Calculated properties

CdHgSTe [P3m1, #156]
functional: SevenNet-l3i5 (machine-learned potential)
remark: without LO-TO splitting
highest optical phonon frequency at Γ: 239 cm⁻¹

Ta2S5 [I4/mmm]
functional: PET-OMAD-S (machine-learned potential)
K0: 62 GPa

Al2B2N3Sb [P3m1]
functional: SevenNet-0 (machine-learned potential)
remark: doubtful: it includes the strain energy of another functional's geometry
ΔHf: -0.1 eV atom⁻¹

ScVSi2S2 [P4mm, #99]
functional: PBE
DOS within ~0.2 eV of EF: 0.477 states/eV per atom

ZnHgBr4, 2D sheet, +3.6% biaxial strain in its plane
functional: SCAN
VBM depth below vacuum: 7.3 eV

Ag5PS4Cl2 [Amm2], +2.25% shear strain between [001] and [100]
functional: PBEsol
lowest ω_opt(Γ) (< 0 if imaginary): 22.89 cm⁻¹
mean electronic dielectric constant ε∞: 7.000
mean long-wavelength refractive index: 2.646

TiW2 [Fmmm, #69]
functional: PBE
calculated energy band gap: 0.0 eV

Y2SbVO7 [Imma, #74]
functional: PBE+U
lattice parameter a: 7.260 angstrom
lattice parameter b: 7.379 angstrom
lattice parameter c: 10.30 angstrom

NbS2 [P-3m1]
functional: PBE+D3(BJ)
D_calc: 4.765 g/cm³
average distance from each atom to its closest neighbor: 2.469 angstrom
lattice parameter a: 3.320 angstrom
lattice parameter c: 5.732 angstrom
mean distance d_avg of the 3 nearest atoms from the S site: 2.469 angstrom
measured: NbS2 (P-3m1): a = 3.42, c = 5.938 Å (film, 293 K, synchrotron powder XRD); NbS2 (rhombohedral, R3m): density = 4.4 g/cm³ (298 K)

Hf2Cd [I4/mmm]
functional: PBE
remark: doubtful: it includes the strain energy of another functional's geometry
ΔHf: -0.1 eV atom⁻¹

ScInSi2O7 [C2, #5]
functional: SevenNet-0 (machine-learned potential)
ΔHf: -2.7 eV atom⁻¹

K4NaAgCl6 [Cmmm, #65], +2.25% shear strain between [010] and [001]
functional: revPBE+D3(BJ)
calculated energy band gap: 2.9 eV

Nb2AsP3 [Cm, #8], -1.5% uniaxial strain along [001]
functional: PBE
lattice parameter a: 9.011 angstrom
lattice parameter b: 3.319 angstrom
lattice parameter c: 7.547 angstrom
D_calc: 5.906 g/cm³
average distance from each atom to its closest neighbor: 2.511 angstrom
minimum first-shell coordination distance d_min of P: 2.332 angstrom

SrZrFe4 [F-43m, #216], spins ferromagnetic
functional: LDA
net magnetic moment μ: 1.1 μB per atom

Ga6Se5S, 2D sheet
functional: PBEsol
remark: doubtful
VBM depth below vacuum: 5.9 eV

Mg4As2S [P3m1], P3m1 order with 25% unlike pairs
functional: PBEsol
volume per atom: 26 A^3/atom

GaAl3P3As [Cm], +2% biaxial strain in the (001) plane, other dimensions held
functional: PBEsol+D3(BJ)
directionally averaged hole effective mass (harmonic mean): 0.256 m₀

WPdGe [P-62m]
functional: SevenNet-0 (machine-learned potential)
lowest ω_opt(Γ) (< 0 if imaginary): -80.94 cm⁻¹

Ta2WMo2 [Fmmm, #69], +3% biaxial strain in the (001) plane
functional: PBEsol
volume per atom: 17 A^3/atom

thenardite (Na2SO4)
functional: PBE+D3(BJ)
remark: doubtful
directionally averaged hole effective mass (harmonic mean): 4.079 m₀

Mg2Cd4HgSe7 [R3m, #160]
functional: PBEsol
ΔHf: -0.7 eV atom⁻¹

BaGd [Pm-3m], +2% biaxial strain in the (001) plane
functional: SevenNet-0 (machine-learned potential)
volume per atom: 45 A^3/atom

HfZrNb2N4 [Pmm2, #25], -1% biaxial strain in the (001) plane
functional: r2SCAN
lattice parameter a: 3.032 angstrom
lattice parameter b: 5.460 angstrom
lattice parameter c: 5.340 angstrom
D_calc: 9.609 g/cm³
average distance from each atom to its closest neighbor: 2.221 angstrom
minimum first-shell coordination distance d_min of Nb: 2.222 angstrom

In2AlP2Sb [Imm2, #44], +0.75% biaxial strain in the (100) plane
functional: PBEsol
first-shell In bond distance (max.): 2.763 angstrom
out-of-plane strain ε⊥ for the (100) orientation: -0.496 %